DFT results

* TaFePb2O6 (space group Pmm2), -2% isotropic strain within the (010) plane: PET-OMat-S (machine-learned potential) (remark: not the ground state) volume 13.1 Å³ per atom
* Ga2YLaO6 (space group P4/mmm), at p = 3 GPa: HSE06@PBE computed band gap 4.77 eV
* ordered PtS0.2Se1.2Te0.6 (space group P3m1), +0.5% isotropic strain within the (0001) plane: optB88-vdW density of states within about 0.4 eV of the Fermi level 0.348 states/eV per atom
* NaMoCs2F6 (space group Fm-3m), -2.4% isotropic strain within the (111) plane: optB86b-vdW magnetic moment 0.30 μB per atom
* half-Heusler TiCoSb (space group F-43m): B3LYP computed smallest direct gap 2.910 eV
* γ-CuTi: DFT-r2SCAN (remark: doubtful: it includes the strain energy of another functional's geometry) energy relative to the CuPt type structure -296.9 meV/atom
* ordered GaSe0.5S0.5 (space group R3m): DFT (LDA) formation energy -0.69 eV per atom
* B5P3As2 (space group R3m): DFT-PBEsol formation energy -0.25 eV per atom
* TiSi2O6 (space group C2), +1.5% isotropic strain within the (001) plane: MACE-MPA-0+D3(BJ) (machine-learned potential) volume 14.7 Å³ per atom
* Cd2Ta2O7 (space group Fd-3m): DFT-r2SCAN computed band gap 2.63 eV; vs lab value: band gap = 3.35 eV
* CaF2-type CoSi2: DFT-r2SCAN volume 12.6 Å³ per atom; vs lab value: volume = 12.87 Å³/atom (diffraction)
* ordered W0.5Mo0.5Te1.25S0.25Se0.5 (space group Cm): rVV10 computed band gap 0.64 eV
* ZrPbO3 (space group P4mm), cell parameters taken from PbTiO3: GLLB-SC hole mass (harmonic mean over directions) 0.549 m_e
* Nb3YC3 (space group P-6m2), -1.5% isotropic strain within the (0001) plane: PET-OMAD-S (machine-learned potential) (remark: doubtful: it relaxed to a cell whose proportions differ from the given one's by over 8%) volume 15.7 Å³ per atom
* 2H-Si0.5Ge0.5: DFT-PBE volume 21.9 Å³ per atom
* Ta4AlTe8 (space group F-43m): optB88-vdW (remark: doubtful) density of states within about 0.4 eV of the Fermi level 0.473 states/eV per atom